{"compound": "PbSnSe2", "space_group": "R-3m", "method": "r2SCAN", "remark": "doubtful: the gap is so narrow that the bands may be crossed or inverted", "calculated smallest direct gap [eV]": 0.093}
{"compound": "Mo2Se3Te", "space_group": "P3m1", "observed": "Mo2Se3Te (alloy, P63/mmc): optical gap = 1.42 eV (1 layer, photoluminescence peak)", "method": "GLLB-SC", "calculated smallest direct gap [eV]": 1.354}
{"compound": "HfMoO5", "space_group": "I4mm", "method": "revTPSS", "calculated smallest direct gap [eV]": 1.048}
{"compound": "Li8PbO6", "space_group": "R-3", "method": "LDA", "calculated smallest direct gap [eV]": 2.656}
{"compound": "Bi3SbSe2Te4", "system": "isolated sheet, -0.75% biaxial strain in its plane", "method": "PBE0@PBE", "calculated smallest direct gap [eV]": 2.256}
{"compound": "WMo3Te8", "space_group": "Pmm2", "method": "rSCAN", "calculated smallest direct gap [eV]": 0.908}
{"compound": "ZnCdIn4Se8", "space_group": "C2", "system": "+0.5% uniaxial strain along [001]", "method": "r2SCAN", "calculated smallest direct gap [eV]": 1.440}
{"compound": "Sb2O3", "space_group": "P-3m1", "observed": "Sb2O3 (orthorhombic, Pccn): optical gap = 3.3 eV", "method": "PBE", "calculated smallest direct gap [eV]": 0.811}
{"compound": "ZrTeO4", "space_group": "Cmmm", "method": "GW (G0W0@PBE)", "calculated smallest direct gap [eV]": 2.441}
{"compound": "xenotime-type LuPO4", "system": "at 15 GPa", "observed": "LuPO4 (I41/amd) at ambient pressure: optical gap = 8.6 eV (host exciton creation energy)", "method": "PBE0@PBE", "calculated smallest direct gap [eV]": 9.460}
{"compound": "AsSbSeTe2", "system": "isolated sheet", "method": "HSE03", "calculated smallest direct gap [eV]": 1.088}
{"compound": "SnWO5", "space_group": "Pm", "system": "-1.5% biaxial strain in the (001) plane", "method": "PBEsol", "calculated smallest direct gap [eV]": 1.040}
{"compound": "hexagonal La2O2S", "space_group": "P-3m1", "method": "LAK", "calculated smallest direct gap [eV]": 3.922}
{"compound": "LiBiGe2O6", "space_group": "P4/mmm", "system": "at 6 GPa", "method": "r2SCAN", "calculated smallest direct gap [eV]": 3.303}
{"compound": "rutile SnO2", "space_group": "P42/mnm", "observed": "band gap = 3.6 eV (300 K, optical)", "method": "GW (G0W0@LDA)", "calculated smallest direct gap [eV]": 2.728}
{"compound": "shandite-type Pd3Pb2S2", "system": "+2% uniaxial strain along [11-20], other dimensions held", "method": "PBE", "remark": "doubtful: the gap is so narrow that the bands may be crossed or inverted", "calculated smallest direct gap [eV]": 0.240}
{"compound": "ZrSi3O8", "space_group": "P3", "system": "-0.8% uniaxial strain along [0001]", "method": "HSE06@PBE", "calculated smallest direct gap [eV]": 6.888}
{"compound": "Sr4As2O", "space_group": "I4/mmm", "system": "on the lattice of Ba4As2O", "method": "LDA", "calculated smallest direct gap [eV]": 0.766}
{"compound": "Ge2HfSnO6", "space_group": "P4/mmm", "method": "r2SCAN", "calculated smallest direct gap [eV]": 1.896}
{"compound": "Al4SbAs3", "space_group": "P-43m", "system": "+0.75% biaxial strain in the (001) plane", "method": "PBE0", "calculated smallest direct gap [eV]": 2.047}
{"compound": "Cd2HfGeO6", "space_group": "R3", "system": "at 4 GPa", "method": "r2SCAN", "calculated smallest direct gap [eV]": 2.916}
{"compound": "LiTaO3", "space_group": "Cmcm", "observed": "LiTaO3 (R3c): smallest direct gap = 4.9 eV (298 K)", "method": "HSE06@PBE", "calculated smallest direct gap [eV]": 5.604}
{"compound": "Ba2HgZnO4", "space_group": "P2", "method": "HSE06@PBE", "calculated smallest direct gap [eV]": 3.001}
{"compound": "rhombohedral KNbO3", "space_group": "R3m", "system": "+1% uniaxial strain along [0001]", "method": "HSE06@PBE", "calculated smallest direct gap [eV]": 5.274}